PBEsol gives ZrNbMo2 (P2/m) a density of 9.154 g/cm³, a mean distance to the nearest neighbour of 2.741 Å, a lattice constant a of 2.875 Å, a lattice constant b of 4.446 Å, a lattice constant c of 5.399 Å and a β of the conventional cell of 98.72 °.
PBEsol gives TaTi2C3 (P-6m2) a density of 7.094 g/cm³, a mean distance to the nearest neighbour of 2.091 Å, a lattice constant a of 3.621 Å, a lattice constant c of 12.89 Å and a mean distance from the Ti site to its 5 nearest neighbours of 2.110 Å.
PBE gives Mg2SrSn2S5 (I4/mmm) a density of 3.825 g/cm³, a mean distance to the nearest neighbour of 2.641 Å, a lattice constant a of 4.069 Å, a lattice constant c of 28.00 Å and a mean distance from the Sr site to its 6 nearest neighbours of 2.965 Å.
LDA gives BaPbZr2O6 (Pm) a density of 7.230 g/cm³, a mean distance to the nearest neighbour of 2.149 Å, a lattice constant a of 4.150 Å, a lattice constant b of 5.861 Å, a lattice constant c of 5.884 Å and a β of the conventional cell of 90.44 °.
PBE predicts that Pb2SnHfO6 (P4/mmm) has a density of 9.450 g/cm³, a mean distance to the nearest neighbour of 2.237 Å, a lattice constant a of 5.840 Å, a lattice constant c of 4.161 Å and a mean distance from the Hf site to its 6 nearest neighbours of 2.074 Å.
PBEsol predicts that MnCo3 (Pm-3m) has a density of 9.494 g/cm³, a mean distance to the nearest neighbour of 2.429 Å, a lattice constant a of 3.435 Å and a mean distance from the Mn site to its 12 nearest neighbours of 2.429 Å.
rev-vdW-DF2 gives silicon carbide (P6_3/mmc) a density of 2.291 g/cm³, a mean distance to the nearest neighbour of 1.788 Å, a lattice constant a of 3.097 Å, a lattice constant c of 7.000 Å and a mean distance from the Si site to its 3 nearest neighbours of 1.788 Å. Experimentally, SiC (α, P63mc) has a density of 3.2 g/cm³ (ceramic, sintered).
rev-vdW-DF2 predicts that WRe3Se2Te6 (P3m1) has a density of 9.476 g/cm³, a mean distance to the nearest neighbour of 2.655 Å, a lattice constant a of 3.552 Å, a lattice constant c of 26.71 Å and a mean distance from the Re site to its 6 nearest neighbours of 2.645 Å.
rev-vdW-DF2 predicts that TaNbW2Te8 (P-6m2) has a density of 8.734 g/cm³, a mean distance to the nearest neighbour of 2.775 Å, a lattice constant a of 3.613 Å, a lattice constant c of 27.95 Å and a mean distance from the Te site to its 3 nearest neighbours of 2.775 Å.
PBE gives PtPd3Si4 (P4mm) a density of 8.929 g/cm³, a mean distance to the nearest neighbour of 2.466 Å, a lattice constant a of 3.406 Å, a lattice constant c of 10.05 Å and a mean distance from the Pd site to its 10 nearest neighbours of 2.705 Å.
r2SCAN predicts that sodium bismuth sulfide (R-3m) has a density of 5.160 g/cm³, a mean distance to the nearest neighbour of 2.858 Å, a lattice constant a of 4.041 Å, a lattice constant c of 20.22 Å and a mean distance from the Na site to its 6 nearest neighbours of 2.919 Å.
PBEsol gives Ruddlesden-Popper Ba2ZrO4 a density of 6.078 g/cm³, a mean distance to the nearest neighbour of 2.252 Å, a lattice constant a of 4.181 Å, a lattice constant c of 13.44 Å and a mean distance from the Zr site to its 6 nearest neighbours of 2.098 Å. When Ba2ZrO4 (I4/mmm) is measured, a = 4.205, c = 13.587 Å (diffraction).
r2SCAN gives AgCu2Sb (F-43m) a density of 8.920 g/cm³, a mean distance to the nearest neighbour of 2.784 Å, a lattice constant a of 6.428 Å and a mean distance from the Sb site to its 8 nearest neighbours of 2.784 Å.
PBEsol gives AuAlTeSe (P4/nmm) a density of 7.960 g/cm³, a mean distance to the nearest neighbour of 2.603 Å, a lattice constant a of 3.788 Å and a mean distance from the Te site to its 3 nearest neighbours of 2.808 Å.
rev-vdW-DF2 gives AgInSi (I4mm) a density of 7.109 g/cm³, a mean distance to the nearest neighbour of 2.872 Å, a lattice constant a of 3.082 Å, a lattice constant c of 12.33 Å and a mean distance from the Ag site to its 4 nearest neighbours of 2.767 Å.
PBEsol gives PbAl2HfO6 (I-42m) a density of 8.670 g/cm³, a mean distance to the nearest neighbour of 1.992 Å, a lattice constant a of 5.211 Å, a lattice constant c of 7.556 Å and a mean distance from the Pb site to its 20 nearest neighbours of 2.887 Å.
PBE gives carbon (Fd-3m) (+1% biaxial strain in the (110) plane) a density of 3.440 g/cm³, a mean distance to the nearest neighbour of 1.550 Å, a shortest distance from C to its first shell of neighbours of 1.550 Å, a longest distance from C to its first shell of neighbours of 1.561 Å and a strain normal to the (110) plane of -0.122 %. When unstrained C (cubic, Fd-3m) is measured, the density is 3.51 g/cm³.
PBE+D3(BJ) predicts that BiTaC2 (R3m) has a density of 9.277 g/cm³, a mean distance to the nearest neighbour of 2.121 Å, a lattice constant a of 3.463 Å and a mean distance from the Bi site to its 3 nearest neighbours of 2.305 Å.
PBEsol predicts that HfZr4N5 (Immm) has a density of 8.703 g/cm³, a mean distance to the nearest neighbour of 2.260 Å, a lattice constant a of 3.207 Å, a lattice constant b of 4.539 Å, a lattice constant c of 16.08 Å and a mean distance from the Zr site to its 6 nearest neighbours of 2.276 Å.
PBE+D3(BJ) predicts that TaReS2Te2 (P3m1) has a density of 9.076 g/cm³, a mean distance to the nearest neighbour of 2.535 Å, a lattice constant a of 3.402 Å, a lattice constant c of 12.53 Å and a mean distance from the Ta site to its 6 nearest neighbours of 2.619 Å.
PBEsol predicts that SnSi3O8 (C2) has a density of 2.929 g/cm³, a mean distance to the nearest neighbour of 1.651 Å, a lattice constant a of 7.219 Å, a lattice constant c of 7.238 Å, a β of the conventional cell of 90.41 ° and a mean distance from the Sn site to its 4 nearest neighbours of 1.944 Å.
PBEsol predicts that MgSiN2 (R-3m) has a density of 3.959 g/cm³, a mean distance to the nearest neighbour of 1.985 Å, a lattice constant a of 2.831 Å, a lattice constant c of 14.57 Å and a shortest distance from Mg to another atom of 2.156 Å. In experiments on it, a = 2.838, c = 14.558 Å (powder). In experiments on MgSiN2 (Pna21), the density is 3140 kg/m³ (ceramic, 300 K).
PBE gives CuZnO2 (P-4m2) a density of 5.517 g/cm³, a mean distance to the nearest neighbour of 1.989 Å, a lattice constant a of 3.206 Å, a lattice constant c of 4.713 Å and a mean distance from the Cu site to its 4 nearest neighbours of 1.990 Å.
r2SCAN predicts that W2MoS9 (P-3m1) has a density of 4.107 g/cm³, a mean distance to the nearest neighbour of 2.323 Å, a lattice constant a of 6.593 Å, a lattice constant c of 8.078 Å and a mean distance from the S site to its 2 nearest neighbours of 2.331 Å.